| Formula | Space group | Case | observed | Method | Remark | Highest zone-center phonon [cm⁻¹] |
|---|---|---|---|---|---|---|
| TiTaRu₂ | P4/mmm | under uniaxial strain of +1% in the [001] direction | - | PBE | without LO-TO splitting | 269 |
| Cs₂PtBr₃F₃ | Fmm2 | - | - | PET-MAD-S 1.6 (machine-learned potential) | without LO-TO splitting | 538 |
| MgZn₂Se₃ | P3m1 | - | - | PBE | without LO-TO splitting | 313 |
| HfZrCrN₃ | Imm2 | - | - | SevenNet-l3i5 (machine-learned potential) | without LO-TO splitting | 746 |
| ZnSiO₃ | C2/m | under uniaxial strain of +1% in the [010] direction | - | PBE | without LO-TO splitting | 879 |
| SnSiGe₂ | P3m1 | - | - | PET-OMAD-S (machine-learned potential) | without LO-TO splitting | 351 |
| CoNi₂Fe₂ | R3m | - | - | PET-OMat-S (machine-learned potential) | without LO-TO splitting | 283 |
| NbCu₅ | R3̄c | - | - | MACE-MPA-0 (machine-learned potential) | without LO-TO splitting | 223 |
| InGaSeTe | R3m | (0001) in-plane biaxial strain of -3% | - | LDA | without LO-TO splitting | 268 |
| Al₄PAs₃ | Cm | lattice fixed to that of Ga₄PAs₃ | - | r²SCAN | without LO-TO splitting | 415 |
| BaTiS3 | P3m1 | - | BaTiS3 (hexagonal room-temperature phase, P63cm): highest zone-centre phonon = 385 cm⁻¹ (300 K, polarized Raman) | MACE-MPA-0 (machine-learned potential) | without LO-TO splitting | 406 |
| TiGe | F-43m | on the lattice of SnGe | - | PBEsol | without LO-TO splitting | 192 |
| CsCdBr₃ | P6₃/mmc | shear strain of +1.8% between the [112̄0] and [11̄00] directions | - | PBEsol | without LO-TO splitting | 183 |
| ScGaN2 | R-3m | - | - | r²SCAN | without LO-TO splitting | 659 |
| CdO | P4₂/mnm | - | CdO (rocksalt, Fm-3m): highest zone-centre phonon = 262 cm⁻¹ (infrared measurements) | PBE+D3(BJ) | without LO-TO splitting | 478 |
| fluorite-type SnO₂ | - | - | SnO2 (rutile (cassiterite), P42/mnm): highest zone-centre phonon = 773 cm⁻¹ (Raman) | PET-MAD-S 1.6 (machine-learned potential) | without LO-TO splitting | 546 |
| hexagonal graphite (C) | - | (0001) in-plane biaxial strain of -2.4% | unstrained C (hexagonal graphite, P63/mmc): highest zone-centre phonon = 1588 cm⁻¹ (infrared spectroscopy) | LDA | without LO-TO splitting | 1759 |
| VWO₅ | I4mm | - | - | PBEsol | without LO-TO splitting | 977 |
| ZnSiN₂ | R3m | - | - | LDA | without LO-TO splitting | 1011 |
| MoSSe | P6₃mc | under uniaxial strain of +1.6% in the [11̄00] direction | MoSSe (P3m1): highest zone-centre phonon = 442 cm⁻¹ (film, 1 layer, 10 K, Raman) | PET-OMat-S+D3(BJ) (machine-learned potential) | without LO-TO splitting | 437 |
| SiGeN₂O | P2₁ | - | - | PBEsol | without LO-TO splitting | 986 |
| TaNb₂C₃ | Immm | - | - | r²SCAN | without LO-TO splitting | 636 |
| InAlN₂ | P3m1 | P = 6 GPa | - | PBE | without LO-TO splitting | 727 |
| MoZrN₂ | P6̄m2 | - | - | MACE-MPA-0 (machine-learned potential) | doubtful: it relaxed to a cell whose proportions differ from the given one's by over 8%; without LO-TO splitting | 461 |